| Compound | Symmetry | Case | Theory | Remark | Result | expt. |
|---|---|---|---|---|---|---|
| monoclinic TlPtSe | C2/m | - | PET-OMat-S (machine-learned potential) | without LO-TO splitting | highest optical phonon frequency at Γ 214 cm⁻¹ | - |
| CaCoOS | Cmc21 | - | PBEsol | - | largest atomic spin magnetic moment 1.889 μ_B | CaCoOS (P63mc): ordered moment 2.72 μB (for Co, 8 K, neutron powder diffraction) |
| cubic BaCsH3 | Pm-3m | - | LAK | - | cell volume per atom 28.0 Å3/atom | - |
| trigonal PtFe2Cr3 | P3m1 | - | MACE-MPA-0 (machine-learned potential) | without LO-TO splitting | highest optical phonon frequency at Γ 192 cm⁻¹ | - |
| hexagonal MoBaSe3 | P6_3/mmc | under an applied pressure of 4 GPa | PBEsol | - | cell volume per atom 23.2 Å3/atom | - |
| hexagonal TlBa2PCl2 | P-6m2 | - | rev-vdW-DF2 | without LO-TO splitting | highest optical phonon frequency at Γ 245 cm⁻¹ | - |
| orthorhombic Hf2Br5Cl | Amm2 | - | HSE06+D3(BJ) | - | enthalpy of formation -1.71 eV atom⁻¹ | - |
| tetragonal AlCu3Pt4 | I4/mmm | - | OFR2 | - | enthalpy of formation -0.44 eV atom⁻¹ | - |